Crystal; Symmetry; System; measured; Method; Result
bismuth selenochloride; P6_3mc; using the BiTeCl cell parameters; -; vdW-DF-cx; computed E_g^dir 1.249 eV
ScCuS2; P-42_1m; -; ScCuS2 (P3m1): smallest direct gap 2.3 eV (optical absorption); evGW0@r²SCAN; computed E_g^dir 1.882 eV
KInO2; P6_3/mmc; -; -; PBE0; "computed E_g^dir 4.535 eV; Hill-averaged shear modulus G_H 51.88 GPa; Hill-averaged Young's modulus 132.6 GPa; C11 199.7 GPa; C12 78.56 GPa; C13 43.59 GPa"
GeAs4STe6; P-3m1; -; -; r2SCAN; computed E_g^dir 0.451 eV
ordered Cd0.5Zn0.5Te; P3m1; -; -; PBEsol+SOC; computed E_g^dir 0.345 eV
Mg2ZnO3; Immm; under uniaxial strain of -0.8% in the [001] direction; -; HSE06; computed E_g^dir 5.389 eV
ordered PbS0.4Se0.6; R-3m; -; -; HSE06; "computed E_g^dir 0.786 eV; Hill-averaged shear modulus G_H 30.89 GPa; Hill-averaged Young's modulus 77.67 GPa; C11 92.11 GPa; C12 27.97 GPa; C13 39.89 GPa"
HgZn3S3Te; P3m1; -; -; HSE06; "computed E_g^dir 0.722 eV; hole eff. mass (directional harmonic avg.) 0.300 m0"
RbSnP; R3m; using the KSnP cell parameters; -; evGW0@PBEsol; computed E_g^dir 1.288 eV
Rb2KCl3; P-3m1; -; -; r2SCAN; computed E_g^dir 5.619 eV
LiYS2; I4_1/amd; -; -; HSE06; computed E_g^dir 2.943 eV
PtSBr2; P21/m; +2% biaxial strain in the (100) plane, other dimensions held; -; HISS; computed E_g^dir 2.660 eV